DFT results

Formula & Space group & Functional & Remark & Result & measured \\
\hline
Zr$_3$C$_2$Te & #194 & r2SCAN+rVV10 & - & shear modulus 114 GPa; Young's modulus 279 GPa & - \\
CuV$_2$O$_6$ & #60 & DFT-PBEsol & the magnetic order is undecided & largest atomic moment 0.57 μB; magnetisation 0.13 T; size of the spin polarisation at Fermi level 100 %; lead of parallel spins over the best other order 0.0 meV per magnetic atom & CuV2O6 (triclinic, P-1): ordered moment 0.7 μB (for Cu, 0 K, powder neutron diffraction with NMR extrapolation) \\
ZnInAl$_2$As$_3$Se & #160 & DD-r2SCANH with spin-orbit coupling & - & excess of the least direct gap over the band gap by DD-r2SCANH 0.00 eV & - \\
Na2SnBi3 & Pmn21 & r2SCAN+rVV10 & - & ratio of the second-greatest to the greatest of the three principal plasma energies 0.88; share of sunlight that a flat surface absorbs 34 %; transmittance of daylight through a film 10 nm thick 17 %; plasmonic quality −ε1/ε2 at 1064 nm 0.00; reflectance at 1064 nm 61 %; contrast of the reflectance between polarisations at 1064 nm 14 points & - \\
Ag$_2$BeSiTe$_4$ & #82 & a fit to the RPA's screening (on r2SCAN's bands) & - & inverse range of the screening 1.19 Å⁻¹ & - \\
K$_3$PdAu$_5$ & #164 & DFT-r2SCAN & - & net moment 0.00 μB/atom & - \\
MgTeS$_3$(11$\bar{2}$0) surface & #161 & r2SCAN+rVV10 & - & surface energy 0.47 J/m2 & - \\
Sr8Au3Si12 & Cmm2 & DFT-r2SCAN & - & bulk modulus 62 GPa & - \\